Simulation summary

Q: What does HSE06 give for trigonal Sc2Sn2Te5 in P-3m1, trigonal?
A: The computed energy band gap is 0.40 eV.

Task: estimate the r²SCAN result for triclinic Zn4Mg2Se3S2Te in P1, triclinic.
Answer: mean atomic volume 23.7 Å3/atom

Q: What does MACE-MPA-0 (machine-learned potential) give for Rb2Li2PbO4 in C2/m?
A: The Voigt–Reuss–Hill shear modulus is 25.59 GPa, the VRH Young's modulus is 66.77 GPa, the ν (Hill average) is 0.304, the aggregate compressional wave velocity VP is 4.057 km s⁻¹, the transverse wave speed cT in a polycrystalline solid is 2.151 km s⁻¹ and the Debye temperature ΘD from the average sound velocity is 288.9 K.

Task: estimate the PBEsol result for trigonal GaIn5P5As in P3m1, trigonal ((11-20) in-plane biaxial strain of -2%).
Answer: mean atomic volume 24.3 Å3/atom

Task: estimate the PET-OMat-S (machine-learned potential) result for hexagonal ReW2TaP4 in P-6m2, hexagonal.
Answer: mean atomic volume 14.8 Å3/atom

Q: What does BLYP give for fluorite-type In2Pt ((111) in-plane biaxial strain of -2.4%)?
A: The mean atomic volume is 23.7 Å3/atom.
When unstrained In2Pt (Fm-3m) is measured, the volume is 21.48 Å³/atom (diffraction).

Task: estimate the PET-MAD-S 1.6 (machine-learned potential) result for tetragonal BaLiSF in P4/nmm, tetragonal.
Answer: mean atomic volume 19.9 Å3/atom

Q: What does PBEsol give for orthorhombic MnAs2 in Pnnm, orthorhombic (remark: without LO-TO splitting)?
A: The highest phonon wavenumber at q = 0 (without LO–TO splitting) is 350 1/cm.

Task: estimate the PBEsol result for rhombohedral IrRu3Sc2 in R-3m, rhombohedral.
Answer: formation energy -0.44 eV/atom

Task: estimate the AK13 result for Lu2YBiO6 in R3.
Answer: CBM effective mass 1.74 m_0

Task: estimate the vdW-DF-cx result for tetragonal GaCd2AgSe4 in I-42m, tetragonal (remark: doubtful: it includes the strain energy of another functional's geometry).
Answer: formation energy -0.46 eV/atom

Task: estimate the r²SCAN result for orthorhombic ordered TaW1.5Mo0.5 in Amm2, orthorhombic.
Answer: average distance from Ta to its 8 nearest neighbors 2.792 Å